Q: What does the study of a defect (r2SCAN, against HSE06's band edges) give for H_i in copper aluminum ditelluride (CuAlTe2) [Cmmm, No. 65]?
A: The ΔHf of the defect at EF = E_VBM + Eg/2 in its most favorable growth limit is 1.60 eV.

Q: What does r2SCAN meta-GGA give for the OsPt3B (0001) surface [P-3m1, No. 164]?
A: The surface formation energy is 1.72 J/m^2.

Q: What does r2SCAN meta-GGA give for the chalcopyrite BeCN2 (110) surface [I-42d, No. 122]?
A: The surface formation energy is 1.82 J/m^2.

Q: What does VASP (PBEsol) give for aluminum-doped 4H-SiC with a doping concentration of 10^17.5 cm⁻³, annealed at 1200 °C after growth at 2200 °C, an anion share of 1 and a hydrogen pressure of 10^−1 bar (remark: hydrogen from H2 or its compound with the anion, whichever gives it the lower chemical potential)?
A: The log₁₀ of the valence-band hole concentration in cm⁻³ is 17.09, the compensating charge density (log10 of the value in cm⁻³) is 14.93 and the supersaturation Δμ is -2.08 eV.

Q: What does r2SCAN meta-GGA give for antiperovskite Tb3SnC?
A: The D_calc is 8.56 g/cm3, the energy relative to the most stable decomposition products is -30 meV per atom and the electronic density of states at the Fermi level N(EF) is 0.39 per eV per atom.

Q: What does r2SCAN+rVV10 give for LaCO [C2/m, No. 12]?
A: The E_f is -2.15 eV/atom.
As measured, LaCO (C2/m) has a formation enthalpy of -1339 kJ/mol for La2O2C2 (CO equilibrium pressure over La2O3 + C).

Q: What does r2SCAN meta-GGA give for ScFe2Si2 [I4/mmm, No. 139]?
A: The E_f is -0.54 eV/atom.

Q: What does HSE06 hybrid DFT give for KSiHS [P21/m]?
A: The calculated lowest direct bandgap is 1.97 eV.

Task: estimate the RPBE result for the ScCu2P2 (01-11) surface [P-3m1, No. 164] (remark: on (01−11), nearest to P).
Answer: dissociative adsorption barrier of gas-phase H2 (RPBE) 1.02 eV, RPBE energy of the H2 dissociation transition state relative to the gas-phase molecule and clean surface 1.02 eV and RPBE energy of H2 fragments coadsorbed on neighboring sites 0.02 eV

Task: estimate the r2SCAN meta-GGA result for double perovskite Ca2LuNbO6.
Answer: D_calc 5.77 g/cm3, energy relative to the most stable decomposition products -5 meV per atom and atomization energy per atom 6.60 eV/atom

Q: What does r2SCAN meta-GGA give for Ni12Al8Si4H [P1, No. 1] (spin-paired calculation)?
A: The average volume per atom is 11.0 Å^3/atom.

Task: estimate the r2SCAN meta-GGA result for the Y2NiPt (110) surface [Fm-3m, No. 225] (spin-paired calculation).
Answer: surface formation energy 1.13 J/m^2

Task: estimate the r2SCAN+rVV10 result for GaGe14VO32 [Cm, No. 8].
Answer: average volume per atom 9.3 Å^3/atom

Q: What does r2SCAN meta-GGA give for CaCu [Pm-3m, No. 221]?
A: The D_calc is 3.91 g/cm3, the atomization energy per atom is 2.98 eV/atom and the electronic density of states at the Fermi level N(EF) is 0.738 per eV per atom.
As measured, CaCu (α, Pnma) has a density of 3.52 g/cm³ (X-ray diffraction).

Task: estimate the a fit to the RPA's screening (on r2SCAN's bands) result for 2H-CdI2 [P-3m1].
Answer: screening parameter 1.19 Å⁻¹

Task: estimate the the study of a defect in DD-RSH-CAM (on r2SCAN+rVV10's structures) result for Ca on Y's site in YBiCl6 [R-3].
Answer: DD-RSH-CAM donor ionization energy 4.50 eV, defect acceptor level above the VBM (DD-RSH-CAM) 1.20 eV and deepest defect level from the nearest band edge (DD-RSH-CAM) 1.20 eV

Q: What does r2SCAN+rVV10 give for the (0001) surface of Ti3Au2C2 [R-3m]?
A: The workfunction is 3.73 eV.

Q: What does VASP (PBE, k-mesh) give for the neutral OV center in 3C-SiC with three back C atoms under (−1, −1, −1)% strain?
A: The zero-phonon line energy is 1.196 eV, the Huang-Rhys factor S is 1.79 and the Stark dipole moment along z is -0.378 D.

Q: What does r2SCAN+rVV10 give for AsClF4 [Imm2, No. 44]?
A: The largest principal effective mass of holes is 40.56 m_e, the separation ΔE between the top valence band and the next lower band at the hole band edge is 0.52 eV, the smallest vertical gap to the next band up among states near the conduction band edge is 3.95 eV and the smallest separation ΔE_min to the next band for near-edge hole states is 0.22 eV.

Q: What does VASP (PBEsol with hybrid band edges) give for hexagonal 4H-SiC grown at T = 1500 °C (anion share 0.8) and doped to 10^17.55 cm⁻³ with aluminum and to 10^16.2 cm⁻³ with tin (remark: in holes, at the solubility limit)?
A: The log10 of the doping limit in cm⁻³ is 16.76.

Task: estimate the DFT code (LDA) result for the high-κ/metal gate stack of ZrN, 1.8 nm HfO2 and 0.7 nm interfacial SiO2 whose cap plane holds 1 Zr, oxygen plane 3 N, contact plane 4 Hf and second plane 2 C.
Answer: Vth -0.231 V, effective work function of the gate electrode (Φm,eff) 3.97 eV and W_sep 8.64 J/m^2

Q: What does VASP (LDA) give for knock-on displacement of cadmium in GaAs?
A: The Ed is 8.06 eV, the min. incident e⁻ energy for displacement is 315 keV, the FP formation energy is 3.46 eV and the barrier for return to the original site is 0.323 eV.

Task: estimate the r2SCAN meta-GGA result for the LaNiSi2 (110) surface [Cmcm, No. 63] (spin-paired calculation).
Answer: workfunction 2.74 eV

Task: estimate the HSE06+D3 result for YSeF [Pmmn].
Answer: total magnetic moment per atom 0.00 μB/atom